Computed values

| Formula | Space group | System | Method | Mean atomic volume [Å³/atom] | measured |
|---|---|---|---|---|---|
| NaCrSe2 | R-3m, rhombohedral | - | PBE | 21.1 | volume = 20.50 Å³/atom (300 K, diffraction) |
| ZnIn2SiO6 | I4/m | - | r2SCAN+D3(BJ) | 10.2 | - |
| PbCdS2 | Cm, monoclinic | -1.5% uniaxial strain along [001] | PET-OMat-S (machine-learned potential) | 23.8 | - |
| YScSi2O7 | C2, monoclinic | +1% uniaxial strain along [100] | PBE+D3(BJ)-ATM | 12.3 | - |
| GeBiSbS4 | I-4m2, tetragonal | - | optB88-vdW | 24.8 | - |
| ZrTe2 | P-3m1 | -1% biaxial strain in the (0001) plane | PBE+D3(BJ) | 27.6 | - |
| CoIr2Si6 | P-3m1, trigonal | +1% uniaxial strain along [1-100] | PBE | 14.8 | - |
| NiSi | Pmmn, orthorhombic | - | LDA | 11.0 | NiSi (Pnma): volume = 12.10 Å³/atom (diffraction) |
| KCaF3 | Pm-3m, cubic | - | PET-OMAD-S (machine-learned potential) | 17.1 | - |
| TiMo3N4 | P-6m2, hexagonal | +2% biaxial strain in the (11-20) plane | PET-MAD-S 1.6 (machine-learned potential) | 10.2 | - |
| Ga2AlBi3 | P63mc, hexagonal | - | PBE | 33.5 | - |
| double perovskite Ba2ScNbO6 | - | - | PBE | 14.3 | - |
| SrLa | P-6m2 | - | PBEsol | 41.4 | - |
| TaVN2 | P4/mmm, tetragonal | - | PET-OMat-S (machine-learned potential) | 10.0 | - |
| Li2CoCl4 | Cmmm, orthorhombic | -4.5% biaxial strain in the (001) plane | MACE-MPA-0 (machine-learned potential) | 18.4 | - |
| CdHgSe2 | P3m1, trigonal | - | PET-OMat-S (machine-learned potential) | 30.4 | - |
| SnZnTe2 | I4/mcm, tetragonal | - | PBE | 28.7 | - |
| Na3Bi | Fm-3m, cubic | - | PBE+D3(BJ) | 27.2 | - |
| TaSbO5 | I4mm, tetragonal | at 8 GPa | PET-MAD-S 1.6 (machine-learned potential) | 17.2 | - |
| ZrMnSn2 | Pmm2 | spins alternating (100) planes | PBE | 22.0 | - |
| GeSi9 | R3m, rhombohedral | +1% uniaxial strain along [1-100] | PBE | 20.8 | - |
| InGaPAs | Cm, monoclinic | -3% biaxial strain in the (001) plane | PBE | 24.1 | - |
| Ru5Rh | P-3m1 | +1.2% biaxial strain in the (0001) plane | PBE | 14.0 | - |
| Ir2AgCuAl12 | P3m1 | at 5 GPa | PBEsol | 15.4 | - |
| WMo2Si6 | C222, orthorhombic | +0.8% uniaxial strain along [010] | TPSS | 13.4 | - |
| ScTaO4 | Cmmm | -2.4% biaxial strain in the (001) plane | PBE | 11.8 | - |
| RuNiGeSi | Pmn21, orthorhombic | -2% uniaxial strain along [100] | r2SCAN | 13.3 | - |
| hexagonal diamond (C) | - | - | PBE | 5.7 | volume = 5.66 Å³/atom (diffraction) |
| Mn2Co2N | Cmmm, orthorhombic | +0.5% uniaxial strain along [100] | PBEsol | 10.0 | - |
| Cd2ZnTe3 | I-4m2, tetragonal | - | PBE+D3(BJ) | 32.9 | - |
| MoSSe | P-6m2 | - | optB88-vdW | 19.7 | - |
| Ag3SbSe3 | R3c | - | PBE | 25.9 | - |